DFT results

| Compound | Space group | Case | Method | Result | experiment |
|---|---|---|---|---|---|
| CoTiO3 | R-3 | - | GGA-PBEsol | average volume per atom 9.9 A^3/atom | volume = 10.27 Å³/atom (diffraction) |
| PtBi2 | I4/mmm | - | MACE-MPA-0 (machine-learned potential) | polycrystalline shear modulus in the Voigt-Reuss-Hill approximation 8.64 GPa; aggregate Young's modulus Y (VRH) 24.26 GPa; elastic constant C11 79.57 GPa; elastic constant C12 56.34 GPa; elastic constant C13 26.22 GPa; elastic constant C33 42.96 GPa | - |
| AuGaSeTe | R3m | (11-20) surface, 4.3 Å film | GGA-PBEsol | surface energy 0.10 J/m^2 | - |
| Ti5Ge3 | P63/mcm | neutral v_Ti (8-fold site), 32-atom cell, Ti-rich | SevenNet-0 (machine-learned potential) | energy of formation 1.83 eV | - |
| Mo2S3Se | P3m1 | neutral Se_Mo (next to 3 S and 3 Se), 24-atom cell, from the pure elements | SevenNet-l3i5+D3(BJ) (machine-learned potential) | energy of formation 4.70 eV | - |
| Mg2CeLa | Fm-3m | - | LDA | calculated band gap Eg 0.00 eV | - |
| CoMnEuAs2 | I-4m2 | (100) face, 7.9 Å film | GGA-PBEsol | highest spin magnetic moment among all atomic sites 6.720 Bohr magnetons | - |
| ZnHgSeTe | P3m1 | - | SevenNet-l3i5 (machine-learned potential) | polycrystalline shear modulus in the Voigt-Reuss-Hill approximation 14.24 GPa; aggregate Young's modulus Y (VRH) 38.18 GPa; elastic constant C11 59.71 GPa; elastic constant C12 33.78 GPa; elastic constant C13 24.95 GPa; elastic constant C33 72.04 GPa | - |